[PET-OMat-S (machine-learned potential)] Ta2W3VC6 (Cm): ΔEf = -0.21 eV atom⁻¹
[DFT-PBEsol] Na3AgS2 (Ibam), (001) biaxial strain, ε = +1%: mean atomic volume = 23.0 Å³ per atom [experimental value: unstrained Na3AgS2 (Ibam): volume 23.06 Å³/atom (diffraction)]
[DFT-PBEsol] NbN (Fm-3m), at 4.5 GPa: a-axis lattice constant = 4.359 Å, ρ_calc = 8.572 g/cm3, average distance from each atom to its closest neighbor = 2.180 Å, minimum first-shell coordination distance d_min of Nb = 2.180 Å, maximum first-shell Nb–neighbour separation r_max = 2.180 Å, ΔV/V0 = -1.300 % [experimental value: NbN (fcc, Fm-3m) at ambient pressure: density 8.4 g/cm³ (298 K); NbN (rock salt, Fm-3m) at ambient pressure: a = 4.42 Å]
[DFT-PBEsol] Co8Si3Ge (Pm), uniaxial [010] strain of -2%: maximum first-shell Ge–neighbour separation r_max = 2.563 Å, ⟨ε⊥⟩ = 0.681 %
[DFT-PBEsol] CoNi (P4/mmm), (001) biaxial strain, ε = +1.5%: a-axis lattice constant = 2.480 Å, c = 10.23 Å, ρ_calc = 9.311 g/cm3, average distance from each atom to its closest neighbor = 2.443 Å, minimum first-shell coordination distance d_min of Ni = 2.444 Å, maximum first-shell Ni–neighbour separation r_max = 2.480 Å
[DFT-PBEsol] MgZnSn2O6 (R3): hole eff. mass (directional harmonic avg.) = 2.002 m_0
[SevenNet-0+D3(BJ) (machine-learned potential)] GaAlWO6 (P-42_1m): second-order elastic constant C44 = 93.44 GPa
[rigid-ion Morse (force field)] MnZnSn2O6 (R3): arithmetic mean of the Voigt and Reuss shear moduli = 61.49 GPa, Young's modulus (Voigt–Reuss–Hill average) = 160.8 GPa, second-order elastic constant C11 = 275.4 GPa, second-order elastic constant C12 = 110.8 GPa, second-order elastic constant C13 = 75.38 GPa, second-order elastic constant C33 = 201.6 GPa
[PET-OMat-S+D3(BJ) (machine-learned potential)] HfO2 (Pca21): mean atomic volume = 11.1 Å³ per atom [experimental value: HfO2 (P21/c): volume 11.53 Å³/atom (diffraction)]
[DFT-PBEsol] HfWO5 (Pm), (100) biaxial strain, ε = +3%: maximum first-shell W–neighbour separation r_max = 2.011 Å, lattice strain perpendicular to the (100) planes = -1.851 %
[DFT (r2SCAN)] CdZn4S3Se2 (R3m): ΔEf = -0.87 eV atom⁻¹
[DFT-PBEsol] Ge5Si3C2 (R3m), (0001) biaxial strain, ε = -1.5%: lattice strain perpendicular to the (0001) planes = 0.799 %